DFT results

## AlInN2 (Pmc21)
r²SCANh results
magnetization M: 0.00 μB per atom

## HfN (P63/mmc)
PBEsol results
volume: 11.4 Å³ per atom
expt.: HfN (Fm-3m): volume = 11.53 Å³/atom (diffraction)

## PbSb2O6-type strontium metaantimonate (P-31m)
r²SCAN results
magnetization M: 0.00 μB per atom

## CaGd3N8Tb4 (I4/mmm)
r²SCAN results
volume: 15.1 Å³ per atom

## skutterudite-type As3Fe
r²SCAN results
incompressibility: 105 GPa

## Cs3InSb2 (Ibam)
HSE06 results
calculated bandgap: 1.24 eV

## In2SeTe (R3m)
r²SCAN+rVV10 results
shear modulus μ: 14 GPa
Young's modulus: 35 GPa

## Mn3N (Pmma)
r²SCAN results
largest atomic magnetic moment: 3.95 μB
saturation magnetization: 0.04 T
abs(P(E_F)): 15 %

## orthorhombic zirconium molybdate
HSE06 with spin-orbit coupling where it matters, over all directions results
average electron effective mass: 0.99 m_e

## niobium pentoxide (Nb2O5) (C2)
r²SCAN results
calculated bandgap: 2.21 eV
expt.: Nb2O5 (U3O8 type): band gap = 3.3 eV

## NbO4Rh (111) (Pbcn)
r²SCAN results
E_surf: 1.35 J/m²

## Ac3N3O2Si (P-1), no spin
r²SCAN+rVV10 results
E_form: -2.33 eV atom⁻¹

## GaAl3O6 (Ia-3)
r²SCANh results
calculated smallest valence-to-conduction band separation at the same k-point: 6.30 eV
density: 4.56 g/cm3
formation energy ΔE_cp relative to the most competing phases: 59 meV/atom
expt.: GaAl3O6 (alloy, R-3c): band gap = 7.88 eV (film, XPS energy-loss onset)

## Cl5La5O13ThW2 (P-1)
r²SCAN+rVV10 results
volume: 15.6 Å³ per atom

## CsIn14Ni12Rb (P-3m1)
r²SCAN+rVV10 results
calculated bandgap: 0.00 eV

## FO2Sb (C2/c)
r²SCAN+rVV10 results
E_form: -1.75 eV atom⁻¹